First-principles data

Experimentally, CsI (Pm-3m) has a volume of 47.62 Å³/atom (diffraction). At the DFT-HSE06 level, cesium iodide (CsI) (P63/mmc, hexagonal) shows a volume of 59.7 A^3/atom.
According to GW (G₀W₀@r2SCAN), KB2F7 (P21/c) has a calculated E_gap of 13.79 eV.
In experiments on MnSb2O6 (P321), the volume is 11.75 Å³/atom (diffraction). According to r2SCANh, trirutile manganese antimonate has a volume of 11.6 A^3/atom.
According to r2SCAN+U, NiCoO4 (P2/m) has a magnetic moment of 0.00 μ_B/atom.
At the r2SCAN with spin-orbit coupling level, NaCuSnSe2 (P4/nmm) (temperature: 300, doping: 20) shows a conductivity effective mass at an electron concentration of 10²⁰ cm⁻³ and 300 K of 0.18 m₀, a doping-optimized n-type power factor at 300 K for a 10 fs scattering time of 14.5 μW/(cm K²), a peak thermoelectric power factor (PF) for electrons along the most favorable axis at 300 K with a constant relaxation time of 10 fs of 21.0 μW/(cm K²), a transport effective mass of holes for p = 10²⁰ cm⁻³ at 300 K of 0.56 m₀, a peak thermoelectric power factor (PF) for holes at 300 K with a constant relaxation time of 10 fs of 26.1 μW/(cm K²) and a (S²σ)_max for hole doping along the highest-PF axis (CRTA, τ = 10 fs, T = 300 K) of 38.9 μW/(cm K²).
According to DFT-PBE, LuPt3B (Pm-3m, cubic) has a calculated E_gap of 0.00 eV.
At the r2SCAN+U level, Sr2CoIrO6 (C2/m, monoclinic) shows a magnetic moment of 0.00 μ_B/atom.
At the r2SCAN+U level, LiFeV2O7 (C2, monoclinic) shows a calculated E_gap of 2.67 eV.